First-principles data

| formula | symmetry | case | theory | remark | result | experimental value |
|---|---|---|---|---|---|---|
| Nb3W9S17ClTe6 | P31m | - | HISS | - | DOS near E_F (about ±0.4 eV) 0.173 states/eV per atom | - |
| RbPdF6 | - | (11-20)-cut slab, ~8 Å thick, indexed on the ordered crystal's axes, outermost F replaced by Br | GAM | doubtful: the average over energy may be far from the value at the Fermi level itself, and can even change the other way | DOS near E_F (about ±0.2 eV) 0.684 states/eV per atom | - |
| Y4LuP5 | I4/m | - | SCAN | - | DOS near E_F (about ±0.4 eV) 0.085 states/eV per atom | - |
| CaYPd5Si2 | P4/mmm | neutral V_Pd defect (12-fold site), cell size N_atoms = 36 | DFT-r2SCAN | - | DOS near E_F (about ±0.4 eV) 0.447 states/eV per atom | - |
| La6TaO12 | R-3 | neutral Cu_i defect, cell size N_atoms = 38 | DFT-HSE06 | - | total spin magnetic moment of the cell 1 μB; largest local magnetic moment (spin contribution) 0.632 μB | - |
| lutetium scandate (LuScO3) | Pnma | (100) surface plane, 8.4 Å slab | DFT-r2SCAN | - | theoretical lowest direct band-gap energy E_dir 3.518 eV | - |
| Hf3Pd4 | R-3 | - | DFT-HSE06 | - | DOS near E_F (about ±0.4 eV) 0.447 states/eV per atom | - |
| Y6VO12 | R-3 | neutral Cu_i defect, 38-atom cell, μ_i = μ_i(pure element) | WC | doubtful: it includes the strain energy of another functional's geometry | ΔE_f -0.77 eV | - |
| Ga-III | I4/mmm | - | DFT-PBEsol | - | cell volume per atom 17.7 A^3/atom | Ga (Cmcm): volume 18.68 Å³/atom (257 K, diffraction) |
| BaAu2InSn(100) slab | I-4m2 | 4.6 Å slab | TM | doubtful: it includes the strain energy of another functional's geometry | surface formation energy 0.83 J m-2 | - |
| ilmenite-type CuVO3 | R-3 | Y_V defect, site fraction 1/8 | DFT-PBEsol | - | theoretical maximum gap around the Fermi energy 0.546 eV; theoretical ε(lowest unoccupied) − ε(highest occupied) 0.000 eV | - |
| AuGa5Te8 | P-42m | - | PET-OMat-S (machine-learned potential) | - | c44 18.83 GPa; Poisson's ratio from the Hill-averaged bulk and shear moduli 0.263 | - |